Simulation summary

chalcopyrite silver gallium selenide (I-42d) | MACE-MPA-0 (machine-learned potential) (remark: without LO-TO splitting) | highest phonon wavenumber at q = 0 (without LO–TO splitting): 215 cm⁻¹; vs measured: highest zone-centre phonon 252.1 cm⁻¹ (polarised infrared spectroscopy)
AcHgIO6 (P312), under biaxial strain of +3% in the (10-10) plane, other dimensions fixed | DFT-r2SCAN (remark: without LO-TO splitting) | highest phonon wavenumber at q = 0 (without LO–TO splitting): 673 cm⁻¹